orthorhombic CuS by DFT (r2SCAN) (remark: without LO-TO splitting) → highest zone-center phonon 450 cm-1 [experiment: CuS (hexagonal, P63/mmc): highest zone-centre phonon 474 cm⁻¹ (film, Raman spectroscopy)]
AuF6Ti (P-1) by r²SCAN+U+rVV10 (remark: without LO-TO splitting) → highest zone-center phonon 630 cm-1
Ca2O7SrTi2 (I4/mmm) by DFT (r2SCAN) (remark: without LO-TO splitting) → highest zone-center phonon 710 cm-1
Cu2V2O7 (Fdd2) by PBEsol+U (remark: without LO-TO splitting) → highest zone-center phonon 994 cm-1
CrNb4Si3 (I4/mcm) by DFT (r2SCAN) (remark: without LO-TO splitting) → highest zone-center phonon 470 cm-1
Ga2Te5 (I4/m) by r²SCAN+rVV10 (remark: without LO-TO splitting) → highest zone-center phonon 235 cm-1
Na2La2Ti3O10 (I4/mmm) by DFT (r2SCAN) (remark: without LO-TO splitting) → highest zone-center phonon 914 cm-1 [experiment: highest zone-centre phonon 902 cm⁻¹ (powder, Raman spectroscopy)]
F6MgNiZn (P-31c) by r²SCAN+U (remark: without LO-TO splitting) → highest zone-center phonon 544 cm-1
Ag2AuCuF6 (P-1) by DFT (r2SCAN) (remark: without LO-TO splitting) → highest zone-center phonon 490 cm-1
Ba4Mn2O7 (Cmce) by r²SCAN+U (remark: without LO-TO splitting) → highest zone-center phonon 613 cm-1
Br5Pr2 (P2_1/m) by r²SCAN+rVV10 (remark: without LO-TO splitting) → highest zone-center phonon 182 cm-1
BaCl6Ru (C2/c) by r²SCAN+rVV10 (remark: without LO-TO splitting) → highest zone-center phonon 345 cm-1
IrSbTe (P2_13) by DFT (r2SCAN) (remark: without LO-TO splitting) → highest zone-center phonon 207 cm-1
Cs3Se4Ta (Pnma) by r²SCAN+rVV10 (remark: without LO-TO splitting) → highest zone-center phonon 293 cm-1
CuO2Pr (R-3m) by DFT (r2SCAN) (remark: without LO-TO splitting) → highest zone-center phonon 664 cm-1
RuAsO4 (I41md) by PBEsol+U (remark: without LO-TO splitting) → highest zone-center phonon 821 cm-1
F6SnSr (Fm-3m) by DFT (r2SCAN) (remark: has imaginary modes; without LO-TO splitting) → highest zone-center phonon 615 cm-1
Sn3O4 (P42/mbc) by DFT (r2SCAN) (remark: without LO-TO splitting) → highest zone-center phonon 622 cm-1 [experiment: Sn3O4 (monoclinic, P21/c): highest zone-centre phonon 700 cm⁻¹ (film, 295 K, Raman)]
BiAl(PO4)2 (C2/m) by DFT (r2SCAN) (remark: has imaginary modes; without LO-TO splitting) → highest zone-center phonon 1211 cm-1
GeNi2 (P6_3/mmc) by DFT (r2SCAN) (remark: has imaginary modes; without LO-TO splitting) → highest zone-center phonon 297 cm-1
IrO6TaZn (P4_2nm) by DFT (r2SCAN) (remark: without LO-TO splitting) → highest zone-center phonon 837 cm-1
AsO7PZn2 (Cm) by DFT (r2SCAN) (remark: has imaginary modes; without LO-TO splitting) → highest zone-center phonon 1132 cm-1
Be3F12K2Zn2 (P2_13) by DFT (r2SCAN) (remark: has imaginary modes; without LO-TO splitting) → highest zone-center phonon 922 cm-1
Bi2FeO6Sn (P2_1/c) by r²SCAN+U (remark: without LO-TO splitting) → highest zone-center phonon 595 cm-1
HfO3Sr (R-3) by DFT (r2SCAN) (remark: without LO-TO splitting) → highest zone-center phonon 665 cm-1
monoclinic CuF2 by DFT (r2SCAN) (remark: without LO-TO splitting) → highest zone-center phonon 538 cm-1
TlSrF5 (C2/c) by DFT (r2SCAN) (remark: without LO-TO splitting) → highest zone-center phonon 449 cm-1
AgBaScTe3 (Cmcm) by r²SCAN+rVV10 (remark: without LO-TO splitting) → highest zone-center phonon 205 cm-1
BiMgSbSr2 (Cmc2_1) by r²SCAN+rVV10 (remark: without LO-TO splitting) → highest zone-center phonon 251 cm-1
Ba4CaZr5O15 (I-42m) by DFT (r2SCAN) (remark: has imaginary modes; without LO-TO splitting) → highest zone-center phonon 807 cm-1
MgO12Ru2Sr6 (C2/m) by DFT (r2SCAN) (remark: without LO-TO splitting) → highest zone-center phonon 802 cm-1
CsNdTa2O7 (P4/mmm) by DFT (r2SCAN) (remark: has imaginary modes; without LO-TO splitting) → highest zone-center phonon 925 cm-1